First-principles data

r²SCAN+D3(BJ)-ATM predicts that hexagonal KCaAt3 (space group P63/mmc, No. 194) (remark: without LO-TO splitting) has a highest zone-center phonon of 234 cm⁻¹.

SevenNet-0 (machine-learned potential) predicts that monoclinic ordered Al0.5Sc0.5N (space group C2/m, No. 12) (remark: without LO-TO splitting) has a highest zone-center phonon of 787 cm⁻¹.

PET-OMat-S+D3(BJ) (machine-learned potential) predicts that orthorhombic AlBNAs (space group Amm2, No. 38) (remark: without LO-TO splitting) has a highest zone-center phonon of 1306 cm⁻¹.

SevenNet-0 (machine-learned potential) gives orthorhombic TiMo2RuN2 (space group Imm2, No. 44) (remark: without LO-TO splitting) a highest zone-center phonon of 517 cm⁻¹.

r2SCAN meta-GGA predicts that rhombohedral RbYSeTe (space group R3m, No. 160) (remark: without LO-TO splitting) has a highest zone-center phonon of 194 cm⁻¹.

PET-OMat-S (machine-learned potential) predicts that orthorhombic Nb2PdSi2 (space group Immm, No. 71) (-1.5% [100] uniaxial strain) (remark: without LO-TO splitting) has a highest zone-center phonon of 482 cm⁻¹.

MACE-MPA-0 (machine-learned potential) gives rhombohedral ordered Mg0.5Zn0.5Se (space group R3m, No. 160) (remark: without LO-TO splitting) a highest zone-center phonon of 277 cm⁻¹.

r2SCAN meta-GGA gives rhombohedral Ga2GeS (space group R-3m, No. 166) (remark: without LO-TO splitting) a highest zone-center phonon of 176 cm⁻¹.

HSE06 hybrid DFT gives Zn2CoSn (space group P63/mmc) (remark: without LO-TO splitting) a highest zone-center phonon of 263 cm⁻¹.

DFT (PBEsol) predicts that Ba3Sb2 (space group P-3m1) (remark: without LO-TO splitting) has a highest zone-center phonon of 112 cm⁻¹.

MACE-MPA-0 (machine-learned potential) predicts that 1T-PdSe2 (remark: without LO-TO splitting) has a highest zone-center phonon of 192 cm⁻¹. In the lab, PdSe2 (orthorhombic puckered pentagonal layered, Pbca) shows a highest zone-centre phonon of 271.5 cm⁻¹ (300 K, Raman).

HSE06 hybrid DFT gives D022 VAl3 (space group I4/mmm) (+0.5% biaxial strain in the (110) plane) (remark: without LO-TO splitting) a highest zone-center phonon of 402 cm⁻¹.

HSE06 hybrid DFT gives Ga2AlBP4 (space group P-42m) (remark: without LO-TO splitting) a highest zone-center phonon of 603 cm⁻¹.

DFT-LDA gives orthorhombic MnO2 (space group Pnnm, No. 58) (at 4.5 GPa) (remark: without LO-TO splitting) a highest zone-center phonon of 781 cm⁻¹. In the lab, MnO2 (lambda, delithiated spinel, Fd-3m) at ambient pressure shows a highest zone-centre phonon of 640 cm⁻¹ (powder, ex situ Raman mapping).

r²SCAN+rVV10 gives trigonal Mo2SSe2Te (space group P3m1, No. 156) (remark: without LO-TO splitting) a highest zone-center phonon of 379 cm⁻¹.

r2SCAN meta-GGA predicts that hexagonal ZnTe (space group P63mc, No. 186) (at 1 GPa) (remark: without LO-TO splitting) has a highest zone-center phonon of 205 cm⁻¹. Measurements on ZnTe (zinc blende, F-43m) at ambient pressure find a highest zone-centre phonon of 177 cm⁻¹ (single crystal, 300 K, off-resonance Raman).

DFT-LDA predicts that rhombohedral GeAs2Te4 (space group R-3m, No. 166) (under biaxial strain of +2.4% in the (0001) plane, other dimensions fixed) (remark: without LO-TO splitting) has a highest zone-center phonon of 188 cm⁻¹.

DFT (PBEsol) predicts that trigonal Li3Nb2BiO9 (space group P-3m1, No. 164) (remark: without LO-TO splitting) has a highest zone-center phonon of 889 cm⁻¹.

PET-OMAD-S+D3(BJ) (machine-learned potential) gives rhombohedral B4PAsSb2 (space group R3m, No. 160) (-0.5% [11-20] uniaxial strain) (remark: without LO-TO splitting) a highest zone-center phonon of 776 cm⁻¹.

DFT (PBEsol) gives orthorhombic Au2SiS3 (space group Cmc21, No. 36) (remark: without LO-TO splitting) a highest zone-center phonon of 535 cm⁻¹.

r2SCAN meta-GGA predicts that tetragonal HfSnTe4 (space group I-4, No. 82) (remark: without LO-TO splitting) has a highest zone-center phonon of 190 cm⁻¹.

r2SCAN meta-GGA gives Si2CGe (space group P3m1) (remark: without LO-TO splitting) a highest zone-center phonon of 771 cm⁻¹.

rigid-ion Morse (force field) gives orthorhombic TiSiO4 (space group Cmmm, No. 65) (remark: without LO-TO splitting) a highest zone-center phonon of 953 cm⁻¹.

r2SCAN meta-GGA gives KHI2 (space group I4/mcm) (+3% biaxial strain in the (001) plane, other dimensions held) (remark: without LO-TO splitting) a highest zone-center phonon of 708 cm⁻¹.

SevenNet-0 (machine-learned potential) predicts that orthorhombic Sn2Ge4SiC (space group Fmm2, No. 42) (+0.8% [001] uniaxial strain) (remark: doubtful: it relaxed to a cell whose proportions differ from the given one's by over 8%; without LO-TO splitting) has a highest zone-center phonon of 529 cm⁻¹.

DFT (PBEsol) predicts that trigonal NaCaLaBr6 (space group P3, No. 143) (remark: without LO-TO splitting) has a highest zone-center phonon of 147 cm⁻¹.

r2SCAN meta-GGA gives monoclinic NaZnSO4F (space group C2/c, No. 15) (remark: without LO-TO splitting) a highest zone-center phonon of 1144 cm⁻¹.

PET-MAD-S 1.6 (machine-learned potential) predicts that rhombohedral AgNaSn2Cl6 (space group R3, No. 146) (remark: without LO-TO splitting) has a highest zone-center phonon of 261 cm⁻¹.

DFT (PBEsol) predicts that cubic CaThF6 (space group Fm-3m, No. 225) (remark: without LO-TO splitting) has a highest zone-center phonon of 570 cm⁻¹.

HSE06 hybrid DFT gives orthorhombic Au3Cu2 (space group Immm, No. 71) (remark: without LO-TO splitting) a highest zone-center phonon of 182 cm⁻¹.

DFT (PBEsol) gives orthorhombic ordered ZnTe0.2Se0.8 (space group Immm, No. 71) (remark: without LO-TO splitting) a highest zone-center phonon of 181 cm⁻¹.

PET-OMat-S (machine-learned potential) gives NbP2 (space group C2/m) (-0.5% biaxial strain in the (001) plane) (remark: without LO-TO splitting) a highest zone-center phonon of 390 cm⁻¹.